1. GeI2 (germanium diiodide) in #156: DD-r2SCANH calculated energy band gap 2.88 eV; vs expt.: GeI2 (P-3m1): band gap = 2.59 eV (optical measurement)
2. NiIrNbMg in #216: SevenNet-l3i5 (machine-learned potential) lowest optical-branch frequency at the BZ center (negative for an imaginary mode) -76.61 cm^-1
3. PbSi5C2 in #38: GGA-PBEsol incompressibility 103 GPa
4. AlCu4Ti in #65: optB86b-vdW (remark: doubtful: it includes the strain energy of another functional's geometry) E_form -0.20 eV atom⁻¹